Computed values

compound & space group & case & measured & method & mean atomic volume [Å³/atom] \\
\hline
MoSi2-type Ti2Pd & I4/mmm & -0.75% biaxial strain in the (001) plane & unstrained Ti2Pd (I4/mmm): volume 16.00 Å³/atom (diffraction) & MACE-MPA-0 (machine-learned potential) & 15.9 \\
hexagonal zinc(II) selenide & - & - & volume 22.39 Å³/atom (diffraction) & DFT (PBEsol) & 22.4 \\